| formula | symmetry | system | functional | theoretical smallest valence-to-conduction band gap at the same k-point [eV] | lab value |
|---|---|---|---|---|---|
| ordered Mg₀.₂₅Cd₀.₂₅Zn₀.₅O | Pm, #6 | - | PBE | 0.745 | - |
| cubic sodium tetrathiophosphate | - | under uniaxial strain of +3% in the [111] direction | optB88-vdW | 2.002 | unstrained Na3PS4 (P-421c): band gap = 4.05 eV (powder, UV-vis diffuse reflectance) |
| SnCdO2 | P4mm | at 4 GPa | GLLB-SC | 1.422 | - |
| Sc2InAlN4 | Cmmm | - | r2SCAN | 1.367 | - |
| MoW₂O₉ | Cmmm, #65 | under uniaxial strain of +2% in the [010] direction | PBE | 0.973 | - |
| AlInO₃ | R3c, #161 | (101̄0) biaxial strain, ε_∥ = +1%, ε_⊥ = 0 | HSE06@PBE | 3.703 | - |
| Ge2SSe | - | sheet | PBE | 1.121 | - |
| ordered Cd₀.₅Zn₀.₅S | R3m, #160 | with the lattice vectors of CdZnSe₂ | LDA | 0.892 | - |
| SiO₂ (silicon dioxide) | Cc, #9 | - | HSE06 | 7.334 | SiO2 (P42/mnm): optical gap = 8.75 eV (single crystal, 290 K, optical absorption threshold) |
| Zr₂PbCaO₆ | Pmm2, #25 | - | PBE | 3.344 | - |
| YAgS2O8 | Amm2 | at 10 GPa | PBEsol | 2.932 | - |
| HfSSe | R3m | - | rev-vdW-DF2 | 0.257 | - |